Computed values

Within GGA-PBEsol, lutetium vanadium oxide (LuVO4) (space group P2/c) is found to have a volume of 10.8 Å³ per atom. In experiments on LuVO4 (I41/amd), the volume is 12.80 Å³/atom (298 K, diffraction).
Ta2VFeCo2 intermetallic (space group C2/m) was studied in PET-OMat-S (machine-learned potential), where its formation energy equals -0.25 eV per atom.
Within HSEsol, MgRh2In intermetallic (space group Fm-3m) is found to have a density of states within about 0.2 eV of the Fermi level of 0.253 states/eV per atom and a mean Fermi velocity of 9.089 10⁵ m/s.
Within OFR2, Ag1 F6 K1 Rb1 Rh1 (space group F-43m) is found to have a formation energy of -2.03 eV per atom.
Within GGA-PBEsol, tungsten vanadium carbide (W3VC4) (space group Amm2) is found to have a formation energy of -0.22 eV per atom.
Within GGA-PBEsol, WCuAl intermetallic (space group Imma) is found to have a phonon-limited resistivity at 300 K of 28.7 μΩ cm.
lead calcium telluride (Pb4CaTe5) (space group I4/mmm) was studied in HSE, where its lowest optical phonon at the zone centre (negative if imaginary) equals 21.29 cm⁻¹.
SnTiO3 (space group P21/m) (-1.2% biaxial strain in the (010) plane) was studied in r²SCAN+rVV10, where its energy relative to the unstrained cell equals 1.080 meV/atom and its mean in-plane stress, positive in tension equals -1.063 GPa.
Within rVV10, Mo2 S5 Se1 V1 (space group P3m1) is found to have a density of states within about 0.2 eV of the Fermi level of 0.214 states/eV per atom, a spin polarisation near the Fermi level of -60.46 %, a shear modulus (Hill average) of 33.05 GPa, a Young's modulus (Hill average) of 82.43 GPa, an elastic constant C11 of 188.5 GPa and an elastic constant C12 of 52.48 GPa.
magnesium scandium aluminum oxide (Mg2Sc3AlO8) (space group R-3m) was studied in r²SCAN (remark: doubtful), where its hole mass (harmonic mean over directions) equals 1.189 m_e.
Within r²SCAN+SOC, ordered W0.4Mo0.6 (space group R-3m) is found to have a volume of 15.7 Å³ per atom.
Within B1WC, Al3NP2 (space group Imm2) (at 10 GPa) is found to have a calculated band gap of 0.87 eV.